How well do first-principles methods describe Eu2Cd2As3 (C2/m)?

Volume. Calculations give 24.75 Å³/atom with r2SCAN+rVV10 and 26.43 Å³/atom with PBE+U. Experiment gives 25.76 Å³/atom (300 K, diffraction).